Computed values

formula & symmetry & system & functional & remark & result & expt. \\
\hline
NbPtGe & Pnma & (001) surface, 3.7 Å film & r2SCAN & - & electronic DOS in a window of about ±0.2 eV centered on the Fermi energy 0.735 states/eV per atom & - \\
Ag3In2Sn2 & C2/m & - & r2SCAN & - & electronic DOS in a window of about ±0.2 eV centered on the Fermi energy 0.313 states/eV per atom & - \\
Pd$_{5}$Au$_{4}$Ag$_{2}$ & P$\bar{1}$ & - & PBEsol & - & ΔH$_{f}$ -0.09 eV per atom & - \\
La$_{2}$Pd$_{3}$NiGa$_{2}$ & P3m1 & - & r2SCAN & - & length of lattice vector a 4.369 angstrom; lattice constant c 9.708 angstrom & - \\
In$_{5}$Ga$_{3}$As$_{8}$ & Pm & neutral gallium vacancy defect (site 1 of 3), 32 atoms per supercell, pure elements as reference & TM & doubtful: it includes the strain energy of another functional's geometry & E$_{form}$ 3.03 eV & - \\
Pd3ZnO6 & Cmmm & neutral Pd vacancy (4-fold site), 40-atom cell & r2SCAN & - & average outward breathing displacement of the defect's nearest neighbours -0.094 angstrom; maximum host-atom displacement 0.184 angstrom & - \\
Fe2CoPt & I-4m2 & - & r2SCAN & - & net magnetic moment μ 2.05 μB per atom & - \\
Ir2Ni8Zn & C2/m & - & PBEsol & - & Debye temperature (elastic) 434.6 K & - \\
MgCd$_{3}$HgTe$_{5}$ & Cm & (010) surface, 6.9 Å slab & PBEsol & - & electron affinity χ 3.76 eV & - \\
gallium orthovanadate (GaVO$_{4}$) & C2/m & - & PET-MAD-S 1.6+D3(BJ) (machine-learned potential) & without LO-TO splitting & ω$_{max}$(Γ) 938 cm-1 & - \\
Fe$_{6}$ZrGe$_{4}$ & R$\bar{3}$m & (0001) surface, 13.1 Å slab & r²SCAN+rVV10 & not the ground state & work function φ 5.21 eV & - \\
Au2BrI & P42cm & - & r²SCAN+D3(BJ) & - & m$_{h}$* (harmonic average over directions) 0.585 m_0 & - \\
W6IrCo & Pm-3 & neutral Co vacancy, 32-atom cell & PBEsol+DMFT & - & long-time d-shell moment in the paramagnet (maximum over sites) 0.421 μ_B; max. instantaneous d moment 1.560 μ_B & - \\
RbAlS$_{2}$ & Ama2 & (110) surface, 10.5 Å slab & HSE12+SOC & - & electron affinity χ 2.40 eV & - \\
ScAuAgGa & F$\bar{4}$3m & (110) surface, 6.9 Å slab & vdW-DF & doubtful: it includes the strain energy of another functional's geometry & surface energy per unit area 0.99 J/m² & - \\
In$_{4}$GaBAs$_{6}$ & Pm & - & LDA & - & ΔH$_{f}$ -0.06 eV per atom & - \\
Pt4NiCuAl9 & P1 & neutral Al vacancy (site 5 of 9), 45-atom cell, from the pure elements & r²SCAN+SOC & doubtful: it includes the strain energy of another functional's geometry & E$_{form}$ 2.65 eV & - \\
SrRhZn & P4/nmm & (100) surface, 11.2 Å film & AM05 & doubtful & electronic DOS in a window of about ±0.2 eV centered on the Fermi energy 0.522 states/eV per atom & - \\
CaLaCuSSe$_{2}$ & Cmcm & scandium at the calcium position, on 1 of 6 sublattice sites & vdW-DF2 & doubtful: it includes the strain energy of another functional's geometry & ΔE$_{sub}$ 2.11 eV & - \\
lanthanum monosilicide (LaSi) & P2$_{1}$/m & - & r2SCAN & - & V/N 25.9 Å3/atom & LaSi (Pnma): volume 25.16 Å³/atom (diffraction) \\
InGa4Al2N7 & Cm & neutral Ga-on-Al antisite (site 1 of 2), 42-atom cell, from the pure elements & r2SCAN & - & E$_{form}$ 1.88 eV & - \\
Ca$_{2}$Pt$_{4}$Zn$_{3}$Ga & P$\bar{4}$m2 & - & r2SCAN & - & length of lattice vector a 4.159 angstrom; lattice constant c 10.65 angstrom & - \\
Zr$_{3}$N$_{2}$S & P6$_{3}$/mmc & neutral sulfur vacancy defect, supercell of 48 atoms & HSE03 & - & electronic DOS in a window of about ±0.4 eV centered on the Fermi energy 0.300 states/eV per atom & - \\
NiCuIn$_{3}$ & P3m1 & lead at the indium position (next to 3 Cu, 6 In and 2 Ni), on 1 of 18 sublattice sites & BEEF-vdW & - & electronic DOS in a window of about ±0.4 eV centered on the Fermi energy 0.300 states/eV per atom & - \\
NiB & Cmcm & Li substituting for Ni, 1 in 12 & r2SCAN & - & ΔE$_{sub}$ 0.68 eV & - \\
K2NiF4-type Ca2SiO4 & I4/mmm & Ba substituting for Ca, 1 in 10 & r2SCAN & - & length of lattice vector a 3.598 angstrom; lattice constant c 11.82 angstrom; mean dopant–neighbour distance over the 9 closest atoms 2.609 angstrom; change in average atomic volume 3.388 % & - \\
CaHe2ZrF6 & Fm-3m & (110) surface, 6.0 Å film & HSE12 & - & computed energy band gap 9.42 eV & - \\
Nb10Ga3Sn3 & P1 & neutral Ga vacancy (next to 2 Ga and 8 Nb), 32-atom cell & BEEF-vdW & - & electronic DOS in a window of about ±0.4 eV centered on the Fermi energy 0.702 states/eV per atom & - \\
Ni8Cu3 & C2/m & neutral Cu vacancy (next to 2 Cu and 10 Ni), 33-atom cell & r2SCAN & - & electronic DOS in a window of about ±0.4 eV centered on the Fermi energy 1.081 states/eV per atom; spin polarisation near the Fermi level -70.55 %; total magnetic moment per cell 15.84 μ_B; largest on-site spin moment 0.831 μ_B & - \\
Co$_{3}$Ga$_{2}$Al$_{2}$ & R$\bar{3}$m & - & SevenNet-0 (machine-learned potential) & - & V/N 13.0 Å3/atom & - \\
Sc8SnSb5 & I-4 & neutral Sn-on-Sb antisite (site 2 of 2), 28-atom cell, from the pure elements & SevenNet-0 (machine-learned potential) & - & E$_{form}$ 0.48 eV & - \\
Pd$_{8}$Zn$_{2}$Se & P4/mmm & bromine at the selenium position, on 1 of 4 sublattice sites & HSEsol & - & electronic DOS in a window of about ±0.4 eV centered on the Fermi energy 0.426 states/eV per atom & - \\